[GGA-PBE] ordered PbZr₀.₅Ti₀.₅O₃ (Imm2): average volume per atom = 13.9 A^3/atom
[GGA-PBE] L11 PtCu (R-3m): theoretical density = 15.33 g/cc, average nearest-neighbor distance = 2.671 Å, unit-cell edge length a = 2.742 Å, c lattice constant = 12.91 Å, minimum distance from Pt to any other atom = 2.671 Å [experimental value: a = 2.7, c = 12.9 Å (L1_1 (rhombohedral, ordered)); PtCu (hongshiite, R-3m): density 15.75 g/cm³]
[rVV10] SiPS₃ (Pc): ΔHf = -0.26 eV/atom
[HSE06@PBE] tellurium monoiodide (TeI), ultrathin sheet, -0.75% biaxial strain in its plane: calculated energy band gap = 1.50 eV
[GGA-PBEsol] palladium selenite (PdSeO₃), ultrathin sheet, +1.5% biaxial strain in its plane: electron affinity χ = 4.17 eV
[LDA+U] zinc oxide (ZnO) (F4̄3m): average volume per atom = 10.7 A^3/atom [experimental value: ZnO (P63mc): volume 11.90 Å³/atom (293 K, diffraction)]
[PBE+D3] A-type lutetium oxide, +1.5% biaxial strain in the (0001) plane (remark: without LO-TO splitting): maximum zone-center phonon frequency (no LO-TO splitting) = 505 cm-1 [experimental value: unstrained Lu2O3 (Ia-3): highest zone-centre phonon 612 cm⁻¹ (Raman)]
[GGA-PBEsol] TiNa₄SiF₁₂ (R3̄m): ΔHf = -3.05 eV/atom
[PET-MAD-S 1.6 (machine-learned potential)] PbMgS₂ (P4/mmm): bulk modulus = 65 GPa
[GGA-PBEsol] Ni3Si (Pm-3m) (remark: without LO-TO splitting): maximum zone-center phonon frequency (no LO-TO splitting) = 337 cm-1
[GGA-PBE] Mn2FeCoP2 (Pmc21): average volume per atom = 11.3 A^3/atom
[GGA-PBEsol] ilmenite-type magnesium titanate, at 2.5 GPa (remark: without LO-TO splitting): maximum zone-center phonon frequency (no LO-TO splitting) = 712 cm-1 [experimental value: MgTiO3 (R-3) at ambient pressure: highest zone-centre phonon 714 cm⁻¹ (powder, 293 K, Raman spectroscopy)]
[GGA-PBE] hcp thallium, at 3 GPa (remark: doubtful: the k-mesh, or the interpolation on it, may be too coarse): unit-cell edge length a = 3.494 Å, c lattice constant = 5.391 Å, average nearest-neighbor distance = 3.367 Å, shortest Tl–neighbor distance in the first coordination shell = 3.367 Å, distance from Tl to its farthest first-shell neighbor = 3.494 Å [experimental value: Tl (hcp, P63/mmc) at ambient pressure: a = 3.46, c = 5.52 Å (298 K)]
[GGA-PBEsol] Ba2Li2CS (P-6m2): average volume per atom = 21.2 A^3/atom
[GGA-PBE] TaGeSi (I4mm), -0.75% biaxial strain in the (001) plane: unit-cell edge length a = 3.318 Å, c lattice constant = 8.409 Å, theoretical density = 10.10 g/cc, average nearest-neighbor distance = 2.720 Å, shortest Ta–neighbor distance in the first coordination shell = 2.710 Å, distance from Ta to its farthest first-shell neighbor = 2.848 Å
[GGA-PBE] ordered Ba₀.₅Ca₀.₅ZrO₃ (P4/mmm): unit-cell edge length a = 4.176 Å, c lattice constant = 8.348 Å, theoretical density = 5.200 g/cc, average nearest-neighbor distance = 2.244 Å